First-principles data

- monoclinic Ti₂PdNiSi₄ [Pm], at 4.5 GPa: DFT-PBEsol a 4.699 Å, b lattice parameter 3.683 Å, lattice parameter c 6.217 Å, D_calc 5.764 g cm⁻³, average nearest-neighbour interatomic distance 2.386 Å, shortest center-to-vertex distance in the Si coordination polyhedron 2.341 Å
- rhombohedral Ga₂Al₅P₂As₅ [R3m]: DFT-PBE a 4.010 Å, lattice parameter c 68.73 Å, D_calc 3.700 g cm⁻³, average nearest-neighbour interatomic distance 2.441 Å, shortest center-to-vertex distance in the Al coordination polyhedron 2.388 Å, maximum first-shell bond length around aluminum 2.481 Å
- hexagonal K₃Co₂F₉ [P6₃/mmc]: PBE+U a 5.916 Å, lattice parameter c 14.21 Å
- antiperovskite Mn₃GaC, spin-restricted: DFT-PBEsol a 3.738 Å, D_calc 7.837 g cm⁻³, average nearest-neighbour interatomic distance 2.024 Å; vs measured: Mn3GaC (Pm-3m): a = 3.894 Å (295 K)
- Hf₂ZrSnSe₈, sheet: DFT-PBEsol a 7.491 Å, b lattice parameter 13.02 Å, average nearest-neighbour interatomic distance 2.667 Å, thickness d from the bottommost to the topmost atom 3.177 Å, shortest center-to-vertex distance in the Zr coordination polyhedron 2.681 Å, maximum first-shell bond length around zirconium 2.685 Å
- monoclinic ordered AgCl₀.₈Br₀.₂ [C2/m], under biaxial strain of -1.5% in the (001) plane: DFT-PBEsol a 12.66 Å, b lattice parameter 3.835 Å, lattice parameter c 9.732 Å, D_calc 6.149 g cm⁻³, average nearest-neighbour interatomic distance 2.702 Å, shortest center-to-vertex distance in the Br coordination polyhedron 2.795 Å
- hexagonal NbWP₂Cl₂ [P6̄m2]: PBE+D3(BJ) a 2.996 Å, lattice parameter c 13.27 Å, D_calc 6.591 g cm⁻³, average nearest-neighbour interatomic distance 2.550 Å
- LaPt2GeSn [Pmm2], +3% uniaxial strain along [001]: DFT-PBEsol a 4.408 Å, b lattice parameter 4.412 Å, lattice parameter c 10.65 Å, D_calc 11.54 g cm⁻³, average nearest-neighbour interatomic distance 2.712 Å, shortest center-to-vertex distance in the Ge coordination polyhedron 2.465 Å
- Pb5Ge3O8 [Cm], -2% biaxial strain in the (010) plane: rev-vdW-DF2 a 4.891 Å, b lattice parameter 4.913 Å, lattice parameter c 22.86 Å, D_calc 8.356 g cm⁻³, average nearest-neighbour interatomic distance 2.108 Å, shortest center-to-vertex distance in the Ge coordination polyhedron 1.893 Å
- Ir2GeSi2 [I4/mmm], +1.5% biaxial strain in the (001) plane: DFT-PBEsol a 4.137 Å, lattice parameter c 9.385 Å, D_calc 10.61 g cm⁻³, average nearest-neighbour interatomic distance 2.506 Å, shortest center-to-vertex distance in the Ge coordination polyhedron 3.128 Å, maximum first-shell bond length around germanium 3.146 Å
- rhombohedral BaMgSe₂ [R3̄m], at 2 GPa: DFT-PBE a 4.251 Å, lattice parameter c 20.91 Å, D_calc 4.865 g cm⁻³, average nearest-neighbour interatomic distance 2.926 Å, shortest center-to-vertex distance in the Ba coordination polyhedron 3.213 Å, maximum first-shell bond length around barium 3.213 Å
- orthorhombic TaMo₃S₈ [Imm2], uniaxial strain ε = +0.5% along [001]: PBE+D3(BJ) a 3.188 Å, b lattice parameter 23.88 Å, lattice parameter c 5.557 Å, D_calc 5.695 g cm⁻³, average nearest-neighbour interatomic distance 2.410 Å, shortest center-to-vertex distance in the S coordination polyhedron 2.407 Å
- cubic Ca₂AlBiO₆ [Fm3̄m], at 6 GPa: DFT (r2SCAN) a 7.749 Å, D_calc 5.883 g cm⁻³, average nearest-neighbour interatomic distance 2.047 Å
- tetragonal Mg₂VIr₅C₂ [P4/mbm]: DFT-PBE a 9.477 Å, lattice parameter c 2.927 Å
- rhombohedral HfZr₃C₃N [R3m], under biaxial strain of +0.8% in the (112̄0) plane: DFT-PBEsol a 3.292 Å, lattice parameter c 32.30 Å, D_calc 8.304 g cm⁻³, average nearest-neighbour interatomic distance 2.292 Å, shortest center-to-vertex distance in the N coordination polyhedron 2.315 Å, maximum first-shell bond length around nitrogen 2.367 Å
- orthorhombic CdHgPBr [Pmm2]: DFT-PBEsol a 4.424 Å, b lattice parameter 4.463 Å, lattice parameter c 5.894 Å, D_calc 6.049 g cm⁻³, average nearest-neighbour interatomic distance 2.533 Å, shortest center-to-vertex distance in the Cd coordination polyhedron 2.498 Å